Simulation summary

Within r²SCAN+rVV10, LiAgTe (P4/nmm) is found to have a calculated bandgap of 1.11 eV.
Within DFT (PBEsol), Sr2CaHg2 (I4/mmm, #139) is found to have a calculated bandgap of 0.00 eV.
Li2VO3(OH) (Pmn21, #31) was studied in GW (G₀W₀@r²SCAN), where its calculated bandgap equals 6.76 eV.
KSbO2 (C2/c, #15) was studied in hybrid DFT (HSE06), where its calculated bandgap equals 2.82 eV.
Within hybrid DFT (HSE06), BS (Pnnm, #58) is found to have a calculated bandgap of 2.60 eV. In experiments on BS (rhombohedral layered r-BS, R-3m), the band gap is 3.1 eV (powder, 300 K, UV-visible absorption spectroscopy).
Within hybrid DFT (HSE06), CaPb2S3 (P-3m1) is found to have a calculated bandgap of 1.69 eV.
Ba2TaN3 (C2/c, #15) was studied in hybrid DFT (HSE06), where its calculated bandgap equals 2.98 eV.
Within hybrid DFT (HSE06), GeAsS (C2/m, #12) is found to have a calculated bandgap of 0.94 eV.
Within DD-r²SCANH with spin-orbit coupling, Au3NbSe4 (P-43m) is found to have a calculated bandgap of 1.38 eV.
ordered Cs0.5K0.5ClF2 (R-3m, #166) was studied in hybrid DFT (HSE06), where its calculated bandgap equals 5.43 eV.
LiMgCd2 (I4/mmm) was studied in DFT (r2SCAN), where its calculated bandgap equals 0.00 eV.
KC4N3 (R-3c, #167) was studied in hybrid DFT (HSE06), where its calculated bandgap equals 5.06 eV.
InTaO3 (R-3, #148) was studied in DD-r²SCANH with spin-orbit coupling, where its calculated bandgap equals 1.70 eV.
Within hybrid DFT (HSE06), half-Heusler ScPtSb (F-43m) is found to have a calculated bandgap of 0.95 eV.
Within hybrid DFT (HSE06), Li3CuS2 (Ibam, #72) is found to have a calculated bandgap of 3.06 eV.
ordered TaSe1.5S1.5 (P21/m, #11) (spin-unpolarized) was studied in vdW-DF3-opt2, where its calculated bandgap equals 0.00 eV.
Within hybrid DFT (HSE06), CsCuO (Cmcm, #63) is found to have a calculated bandgap of 2.38 eV.
Within DD-RSH-CAM with spin-orbit coupling, LiAgBr2 (P-4m2, #115) is found to have a calculated bandgap of 5.38 eV.
Within DD-r²SCANH with spin-orbit coupling, NaSbIF3 (P-1, #2) is found to have a calculated bandgap of 4.31 eV.
RbCdScTe3 (R-3m, #166) was studied in DFT (r2SCAN), where its calculated bandgap equals 1.23 eV.
Cd2SbI (P-4m2, #115) was studied in DD-r²SCANH with spin-orbit coupling, where its calculated bandgap equals 1.57 eV.
K3PS4 (Pnma, #62) was studied in r²SCAN+rVV10, where its calculated bandgap equals 3.37 eV.
Within DFT (PBEsol), Ti4CdInC2 (P-6m2) is found to have a calculated bandgap of 0.00 eV.
InBF4 (F-43m, #216) was studied in hybrid DFT (HSE06), where its calculated bandgap equals 5.69 eV.